DFT results

According to WC, molybdenum in Im-3m, cubic (ε_biax = -1.6% in the (110) plane) has a density of states N(E) averaged over approximately EF ± 0.2 eV of 0.634 states/eV per atom, a mean Fermi velocity ⟨vF⟩ of 7.935 10⁵ m/s, a Drude plasma energy ħω_p averaged over directions of 8.815 eV and a ρ × λ (directional average) of 5.875 10⁻¹⁶ Ω m². Measurements on Mo (Im-3m) find a product of resistivity and mean free path of 6.2 10⁻¹⁶ Ω m² (film, 295 K, by Fuchs' model, Fuchs-Sondheimer fit of resistivity against thickness). Measurements on unstrained Mo (Im-3m) find a plasma energy of 7.2 eV (295 K, Drude fit).
According to DFT-LDA, GaAlSb2 in Pmm2 has a volume of 28.0 Å³/atom.
According to MACE-MPA-0 (machine-learned potential), PtCu2 in Fm-3m, cubic (remark: without LO-TO splitting) has a highest optical phonon frequency at Γ of 172 1/cm.
According to HSE06 hybrid DFT, iron disilicide in P42/mnm, tetragonal has a computed bandgap of 1.05 eV. As measured, FeSi2 (Cmce) has a band gap of 0.88 eV (thermal gap extrapolated to 0 K, intrinsic range, resistivity vs temperature).
At the DFT (PBEsol) level, AgCd2InSe2S2 in Fmm2, orthorhombic (remark: without LO-TO splitting) shows a highest optical phonon frequency at Γ of 294 1/cm.
According to r2SCAN meta-GGA, Y3PdAl5 in P-62m has a volume of 20.6 Å³/atom.
At the GW (G0W0 from HSE06) level, Ga3Al2AsSb4 in Imm2, orthorhombic shows a computed minimum direct energy gap of 1.231 eV.
According to DFT (PBEsol), Zn2SnPbSb4 in I-4, tetragonal (under 6 GPa pressure) has a volume of 28.6 Å³/atom.
According to r2SCAN+D4, K2MgH3F in Immm, orthorhombic has a volume of 15.3 Å³/atom.
According to DFT (PBEsol), ScAgTiS4 in Imma, orthorhombic has a Hill shear modulus of 24.84 GPa, a Young's modulus E in the Hill approximation of 67.80 GPa, a Poisson's ratio νH in the Hill approximation of 0.365, a polycrystalline P-wave velocity of 5.457 km s⁻¹, a transverse acoustic velocity vT in polycrystalline form of 2.516 km s⁻¹ and a θD from elastic constants of 311.5 K.
At the r2SCAN meta-GGA level, InSb2O4Br in P4/mmm, tetragonal shows a volume of 15.8 Å³/atom.
At the HSE06 hybrid DFT level, Ga4Al2P5Sb in P3m1, trigonal (remark: without LO-TO splitting) shows a highest optical phonon frequency at Γ of 460 1/cm.